First-principles data

PbCd2Se3 (space group Imm2) was studied in MACE-MPA-0 (machine-learned potential) (remark: without LO-TO splitting), where its highest optical phonon frequency at Γ equals 150 cm⁻¹.
hexagonal AlAu3 (space group P-6m2, No. 187) was studied in hybrid DFT (HSE06), where its formation energy per atom equals -0.18 eV atom⁻¹.
Within vdW-DF2, triclinic Zn2Cd3MgSe6 (space group P1, No. 1) is found to have an electron effective mass m* of 0.06 m_0.
Within DFT (r2SCAN), monoclinic Sr4O2IBr3 (space group Cm, No. 8) (remark: doubtful: two programs disagree under PBEsol) is found to have a direction-averaged hole mass mh (harmonic mean) of 2.211 m_0.
tetragonal MnRb2I4 (space group I4/mmm, No. 139) (-2.25% biaxial strain in the (001) plane, other dimensions held) was studied in optB86b-vdW+U, where its net magnetic moment μ equals 0.00 μB per atom.
4H-silicon carbide (+2.4% uniaxial strain along [11-20], other dimensions held) was studied in DFT (r2SCAN), where its ⟨dNN⟩ equals 1.892 Å, its shortest Si–neighbor distance in the first coordination shell equals 1.891 Å and its maximum first-shell Si–neighbour separation r_max equals 1.909 Å.
orthorhombic Mg3BeSe2Te2 (space group Pmm2, No. 25) was studied in PBEsol+D3, where its calculated energy gap equals 1.85 eV.
Within DFT (r2SCAN), HgCd4Se2Te3 (space group R3m) is found to have an average volume per atom of 32.7 Å³ per atom.
triclinic BeNa2GeSe3S (space group P1, No. 1) (+0.75% biaxial strain in the (001) plane) was studied in PET-OMat-S (machine-learned potential), where its average volume per atom equals 24.3 Å³ per atom.
Within GAM, trigonal YLa2O3 (space group P-3m1, No. 164) is found to have a D(E) averaged from about 0.2 eV below to about 0.2 eV above EF of 0.593 states/eV per atom, an isotropic shear modulus μ (Hill approximation) of 65.68 GPa, a Hill-averaged Young's modulus of 163.6 GPa, a stiffness matrix element C11 of 196.4 GPa, a stiffness matrix element C12 of 52.58 GPa and a stiffness matrix element C13 of 77.37 GPa.
La3Y3Zn3Al2Ga (space group Imm2) was studied in hybrid DFT (HSE06), where its calculated energy gap equals 0.00 eV.
trigonal Al2Ga2N3As (space group P3m1, No. 156) (at 5 GPa) was studied in WC, where its D(E) averaged from about 0.2 eV below to about 0.2 eV above EF equals 0.133 states/eV per atom.
tetragonal MgHf (space group P4/nmm, No. 129) was studied in DFT (r2SCAN), where its theoretical density equals 7.493 g/cm³, its ⟨dNN⟩ equals 3.051 Å, its unit cell dimension a equals 3.056 Å, its c-axis length equals 9.625 Å and its average distance from the Mg site to its 12 nearest neighbors equals 3.211 Å.
SnSi3O8 (space group Cmmm) was studied in PBEsol0, where its calculated min. direct gap equals 6.216 eV.
wurtzite cadmium selenide (+0.5% biaxial strain in the (10-10) plane) was studied in DFT (PBEsol), where its average volume per atom equals 28.4 Å³ per atom. Experimentally, unstrained CdSe (P63mc) has a volume of 28.05 Å³/atom (diffraction).
Within hybrid DFT (HSE06), rhombohedral AlB4N5 (space group R3m, No. 160) (+0.5% biaxial strain in the (0001) plane) is found to have a calculated energy gap of 4.31 eV.
monoclinic CaSr2BaSe3S (space group Pm, No. 6) was studied in DFT (PBEsol), where its static εr equals 14.1.
rhombohedral MgCN2 (magnesium cyanamide) (space group R-3m, No. 166) (+1% biaxial strain in the (0001) plane) was studied in WC, where its average volume per atom equals 11.0 Å³ per atom.
Within LC-ωPBE, monoclinic NbLaBa2O6 (space group C2/m, No. 12) is found to have a calculated energy gap of 10.09 eV.
rhombohedral AgNO3 (silver nitrate) (space group R-3c, No. 167) was studied in hybrid DFT (HSE06), where its formation energy per atom equals -0.26 eV atom⁻¹. In experiments on AgNO3 (Pbca), the formation enthalpy is -124.4 kJ/mol (298 K).
rhombohedral Ga2Zn2O5 (space group R3m, No. 160) (-1.5% biaxial strain in the (10-10) plane) was studied in AM05, where its calculated energy gap equals 1.30 eV.
tetragonal GaYO2S (space group P4mm, No. 99) was studied in SevenNet-0 (machine-learned potential), where its formation energy per atom equals -2.28 eV atom⁻¹.
Within DFT (r2SCAN), tetragonal VZn2AcN4 (space group I-42m, No. 121) is found to have an electron effective mass m* of 0.94 m_0.
ScInS3 (space group P21/m) was studied in r²SCAN+D3(BJ), where its average volume per atom equals 24.4 Å³ per atom.
Within DFT (r2SCAN), cubic FeV3 (space group Pm-3n, No. 223) (-1.5% biaxial strain in the (001) plane) is found to have an average volume per atom of 12.0 Å³ per atom.
Within HISS, Cu2ZrS3 (space group C2/m) is found to have an electron effective mass m* of 0.95 m_0.
NbNi8 (space group I4/mmm) was studied in PBEsol+DMFT, where its largest screened d-shell local moment in the paramagnetic phase equals 0.179 μB, its max. instantaneous d moment equals 1.738 μB and its quasiparticle mass renormalisation equals 1.764.
Within GAM, Y4Cu3AgSn2 (space group Cm) (remark: doubtful: it relaxed to a cell whose proportions differ from the given one's by over 8%) is found to have a D(E) averaged from about 0.4 eV below to about 0.4 eV above EF of 0.736 states/eV per atom and an enthalpy of mixing ΔH_mix from the Cmmm end members Y2Cu2Sn and Y2Ag2Sn of 15.58 meV/atom.
orthorhombic Ti2SiGe (space group Amm2, No. 38) was studied in LAK, where its calculated energy gap equals 0.00 eV.
rhombohedral Zn2Mg3Se2Te3 (space group R3m, No. 160) (+3% biaxial strain in the (10-10) plane) was studied in BLYP, where its average volume per atom equals 32.9 Å³ per atom.
Within hybrid DFT (HSE06), tetragonal Nb5TaSi2 (space group P-4m2, No. 115) is found to have a formation energy per atom of -0.44 eV atom⁻¹.
monoclinic Mn4S3Se (space group Cm, No. 8) was studied in r²SCAN+rVV10 (remark: not the ground state), where its highest spin moment of any atom equals 4.484 μB.